Simulation summary

zinc metasilicate (ZnSiO3) [R3c, no. 161]
functional: r2SCAN
static dielectric constant: 24.3

Ta2CuAl intermetallic [I4/mmm, no. 139]
functional: HSE06
remark: doubtful: it includes the strain energy of another functional's geometry
formation energy: -0.11 eV per atom

Hg4SSeTe2 [P3m1, no. 156]
functional: PET-MAD-S 1.6 (machine-learned potential)
lowest optical phonon at the zone centre (negative if imaginary): 14.68 cm⁻¹

Y5C [R-3m]
functional: HISS
density of states within about 0.2 eV of the Fermi level: 0.924 states/eV per atom

FeCu2In4 intermetallic [I4/mmm, no. 139]
functional: PBEsol
remark: not the ground state
elastic constant C13: 79.29 GPa
elastic constant C33: 143.1 GPa
elastic constant C44: 38.39 GPa
largest spin moment on one atom: 1.429 μB
Poisson's ratio (Hill average): 0.324
longitudinal speed of sound in a polycrystal: 4.075 km/s

indium aluminum selenide (InAlSe3) [Cc, no. 9]
functional: HSE06
formation energy: -0.82 eV per atom

potassium actinium yttrium selenide (K2AcYSe4) [P2/m, no. 10]
functional: r²SCAN+SOC
volume: 31.9 Å³ per atom

strontium orthogermanate (Sr2GeO4) [Ama2, no. 40], -3% biaxial strain in the (010) plane, other dimensions held
functional: PBEsol
energy relative to the unstrained cell: 18.02 meV/atom
mean in-plane stress, positive in tension: -6.820 GPa

BaCuAgSnGe [Imm2]
functional: r2SCAN
volume: 23.5 Å³ per atom

CsCl-type calcium monotelluride
functional: evGW@r²SCAN
calculated band gap: 1.26 eV
measured: CaTe (Fm-3m): optical gap 4.1 eV

Sc2MoAl3 intermetallic [R-3m, no. 166]
functional: r2SCAN
lattice constant a: 5.352 Å
lattice constant c: 13.09 Å
density: 4.093 g/cm³
mean distance to the nearest neighbour: 2.810 Å
mean distance from Al to its 6 nearest neighbours: 2.675 Å

TiZr4S3Se7 [P3m1, no. 156]
functional: vdW-DF2
formation energy: -1.44 eV per atom